r²SCAN run on Cu₂BaP₂ (space group Cmme, No. 67), Te_{P} (4-fold site), 1 of 12 replaced finished: lattice constant a = 6.169 Å, lattice constant b = 6.131 Å, lattice constant c = 9.887 Å, mean distance from the doped site to its 4 nearest neighbours = 2.647 Å, change in volume per atom = 2.417 %
r²SCAN run on RuLiO₃ (space group R3̄c, No. 167) finished: lattice constant a = 5.066 Å, lattice constant c = 12.96 Å, density = 5.398 g/cm³, mean distance to the nearest neighbour = 1.895 Å, shortest distance between two atoms = 1.886 Å
r²SCAN run on YInO3 (space group P63cm), Sb substituting for In, 1 in 6 finished: lattice constant a = 6.319 Å, lattice constant c = 12.32 Å, mean distance from the doped site to its 5 nearest neighbours = 2.196 Å, change in volume per atom = 1.127 %
r²SCAN run on Co3Ni4 (space group I4/mmm) finished: lattice constant a = 2.461 Å, lattice constant c = 24.50 Å
GGA-PBEsol run on GaPbF₅ (space group C2/c, No. 15) finished: lattice constant a = 9.331 Å, lattice constant b = 6.822 Å, lattice constant c = 7.806 Å, density = 5.471 g/cm³, mean distance to the nearest neighbour = 1.982 Å, β of the conventional cell = 114.7 °
r²SCAN run on Pt₂Nb (space group Immm, No. 71), Ag_{Nb}, 1 of 9 replaced finished: lattice constant a = 2.822 Å, lattice constant b = 3.950 Å, lattice constant c = 8.526 Å, mean distance from the doped site to its 12 nearest neighbours = 2.830 Å, change in volume per atom = 0.146 %
r²SCAN run on CoZr₂ (space group I4/mcm, No. 140), Hf_{Zr}, 1 of 16 replaced finished: lattice constant a = 6.292 Å, lattice constant c = 5.562 Å, mean distance from the doped site to its 15 nearest neighbours = 3.154 Å, change in volume per atom = -0.180 %
r²SCAN run on Bi₃Ga₃Zr₁₀ (space group P6̄2m, No. 189) finished: lattice constant a = 8.403 Å, lattice constant c = 5.764 Å
r²SCAN run on In₅AuPd₆ (space group Immm, No. 71) finished: lattice constant a = 4.561 Å, lattice constant b = 6.603 Å, lattice constant c = 13.76 Å, density = 11.29 g/cm³, mean distance to the nearest neighbour = 2.780 Å, shortest distance between two atoms = 2.761 Å
r²SCAN run on Ni₂PtFe (space group P4/mmm, No. 123) finished: lattice constant a = 3.659 Å, lattice constant c = 3.662 Å
r²SCAN run on Y₂SiSe (space group P4/mmm, No. 123) finished: lattice constant a = 4.113 Å, lattice constant c = 5.792 Å
r²SCAN run on ordered Cd₀.₇₅Zn₀.₂₅Se₀.₂₅Te₀.₇₅ (space group Pmm2, No. 25), S_{Te} (next to 3 Cd and 1 Zn), 1 of 12 replaced finished: lattice constant a = 4.443 Å, lattice constant b = 8.881 Å, lattice constant c = 6.321 Å, mean distance from the doped site to its 4 nearest neighbours = 2.533 Å, change in volume per atom = -2.095 %
HSE run on TaZn₂N₃ (space group Cmc2₁, No. 36) finished: lattice constant a = 9.849 Å, lattice constant b = 5.757 Å, lattice constant c = 5.377 Å, density = 7.707 g/cm³, mean distance to the nearest neighbour = 1.958 Å, shortest distance between two atoms = 1.906 Å
HSE run on Nb₂FeO₆ (space group C2/m, No. 12) finished: lattice constant a = 9.816 Å, lattice constant b = 3.767 Å, lattice constant c = 6.641 Å, density = 5.012 g/cm³, mean distance to the nearest neighbour = 1.861 Å, β of the conventional cell = 114.3 °
GGA-PBEsol run on Al₃Zn₄MgCa₂ (space group C222, No. 21), Ge_{Al} (5-fold site), 1 of 9 replaced finished: lattice constant a = 5.936 Å, lattice constant b = 5.949 Å, lattice constant c = 11.09 Å, mean distance from the doped site to its 5 nearest neighbours = 2.533 Å, change in volume per atom = -0.415 %
GGA-PBEsol run on L12 PtNi3 (space group Pm-3m), Bi substituting for Ni, 1 in 24 finished: lattice constant a = 3.639 Å, mean distance from the doped site to its 12 nearest neighbours = 2.676 Å, change in volume per atom = 3.250 %
r²SCAN run on CrIn₂ScO₆ (space group R3, No. 146), Sn_{Cr}, 1 of 4 replaced finished: lattice constant a = 5.376 Å, lattice constant c = 14.24 Å, mean distance from the doped site to its 6 nearest neighbours = 2.082 Å, change in volume per atom = 2.259 %
r²SCAN run on Na3VF6 (space group P21/c) finished: lattice constant a = 5.451 Å, lattice constant b = 5.726 Å, lattice constant c = 9.531 Å, β of the conventional cell = 124.1 °; vs expt.: a = 5.513, b = 5.721 Å (diffraction, on the paper's own axes)
GGA-PBEsol run on Fe₇B₃ (space group P6₃mc, No. 186), P_{B}, 1 of 12 replaced finished: lattice constant a = 7.035 Å, lattice constant c = 4.301 Å, mean distance from the doped site to its 6 nearest neighbours = 2.145 Å, change in volume per atom = 1.919 %
GGA-PBEsol run on CrTaB₄ (space group P6/mmm, No. 191) finished: lattice constant a = 3.057 Å, lattice constant c = 6.137 Å, density = 9.234 g/cm³, mean distance to the nearest neighbour = 1.957 Å, shortest distance between two atoms = 1.765 Å
GGA-PBEsol run on CuNiTe, thin (001)-oriented layer, thickness t ≈ 12 Å (ordered-cell indices) finished: lattice constant a = 4.016 Å, mean distance to the nearest neighbour = 2.518 Å, height between the outermost atoms = 9.172 Å
r²SCAN run on TlYP₂Se₆ (space group P2₁, No. 4), Cl_{Se} (site 6 of 6), 8.33% Cl doping finished: lattice constant a = 6.743 Å, lattice constant b = 7.503 Å, lattice constant c = 10.63 Å, mean distance from the doped site to its nearest neighbour = 2.737 Å, change in volume per atom = -0.538 %
r²SCAN run on In3Al2Sb5 (space group R3m), Ga substituting for Al (site 2 of 2), 1 in 8 finished: lattice constant a = 4.526 Å, lattice constant c = 55.45 Å, mean distance from the doped site to its 4 nearest neighbours = 2.713 Å, change in volume per atom = -0.045 %
GGA-PBEsol run on InF₃ (space group R3̄c, No. 167), Pb_{In}, 1-in-8 doping, with -1.5% equibiaxial strain parallel to (0001) finished: lattice constant a = 5.265 Å, lattice constant c = 14.91 Å, mean distance from the doped site to its 6 nearest neighbours = 2.223 Å, change in volume per atom = 1.567 %